WC predicts that Na<sub>2</sub>SnBr<sub>4</sub> (Cmmm) has a volume of 30.9 Å3/atom.

PET-OMat-S (machine-learned potential) predicts that Zr<sub>5</sub>Ti<sub>3</sub>Co<sub>2</sub>Ag<sub>6</sub> (I4mm) (external pressure of 2.5 GPa) has a volume of 17.6 Å3/atom.

HSE06 predicts that CsPo (Pbam) (+3% (001) biaxial strain) has a volume of 51.5 Å3/atom.

r²SCAN gives NpRh2Ge2 (I4/mmm) a volume of 17.9 Å3/atom.

r²SCAN gives Ir<sub>6</sub>LiAl<sub>5</sub> (Cmmm) (+1.5% [001] uniaxial strain) a volume of 13.3 Å3/atom.

PET-OMat-S (machine-learned potential) gives marcasite-type RhN<sub>2</sub> (+0.8% [010] uniaxial strain) a volume of 9.4 Å3/atom.

r²SCAN gives Si<sub>2</sub>CN<sub>4</sub> (Aea2) (-1% [010] uniaxial strain) a volume of 13.2 Å3/atom.

r²SCAN gives Si3GeC4 (P3m1) a volume of 10.7 Å3/atom.

PBEsol predicts that Pb<sub>2</sub>ZnGe<sub>2</sub>O<sub>7</sub> (P-42<sub>1</sub>m) (external pressure of 3 GPa) has a volume of 14.6 Å3/atom.

PET-OMat-S (machine-learned potential) gives CaMn<sub>2</sub>Sb<sub>2</sub> (P-3m1) (+3% (0001) biaxial strain) (remark: not the ground state; doubtful: it relaxed to a cell whose proportions differ from the given one's by over 8%) a volume of 27.6 Å3/atom.

PBEsol predicts that Al<sub>7</sub>P<sub>2</sub>As<sub>3</sub>Sb<sub>2</sub> (Cm) has a volume of 23.8 Å3/atom.

As measured, unstrained RuGa (Pm-3m) has a volume of 13.64 Å³/atom (diffraction). PBEsol gives B2 RuGa (-0.75% (001) biaxial strain) a volume of 13.3 Å3/atom.

r²SCAN gives famatinite-type In<sub>3</sub>GaAs<sub>4</sub> a volume of 27.0 Å3/atom.

MACE-MPA-0+D3(BJ) (machine-learned potential) predicts that Ga<sub>6</sub>NP<sub>3</sub>As<sub>2</sub> (Pm) has a volume of 19.3 Å3/atom.

PBEsol gives Al4Ru2CoCu (Amm2) a volume of 12.6 Å3/atom.

PET-MAD-S 1.6 (machine-learned potential) predicts that WSi (P213) (+3% uniaxial strain along [111]) has a volume of 14.4 Å3/atom.

As measured, MnCo2Sn (Fm-3m) has a volume of 13.57 Å³/atom (diffraction). r²SCAN predicts that MnCo2Sn (Fm-3m) has a volume of 13.2 Å3/atom.

LDA gives HRhS2 (Pmn21) (-0.8% biaxial strain in the (010) plane) a volume of 14.7 Å3/atom.

PBEsol predicts that RhCo<sub>6</sub> (C2/m) has a volume of 11.0 Å3/atom.

HSE06 predicts that LuBiO<sub>4</sub> (P2<sub>1</sub>/c) has a volume of 13.1 Å3/atom.

r²SCAN predicts that CaTlSn<sub>4</sub> (Immm) has a volume of 27.7 Å3/atom.

Experimentally, PbO2 (P42/mnm) has a volume of 13.88 Å³/atom (diffraction). PBEsol predicts that pyrite-type PbO<sub>2</sub> has a volume of 13.0 Å3/atom.

MACE-MPA-0+D3(BJ) (machine-learned potential) predicts that HfZrO<sub>4</sub> (Cmmm) has a volume of 12.9 Å3/atom.

In the lab, unstrained Ba2In2O5 (Ima2) shows a volume of 16.97 Å³/atom (diffraction). PBEsol predicts that Ba2In2O5 (Ima2) (-2% uniaxial strain along [010]) has a volume of 16.7 Å3/atom.